First-principles data

Formula	Symmetry	Method	Remark	Result	lab value
tetragonal GaAlP2	P-4m2, no. 115	DFT-r2SCAN	-	cell volume per atom 20.4 Å^3/atom	-
delafossite LaCuO2	-	DFT-PBEsol	without LO-TO splitting	highest-frequency Γ mode without LO–TO splitting 648 1/cm	highest zone-centre phonon = 652 cm⁻¹ (3-layer polytype, powder, Raman)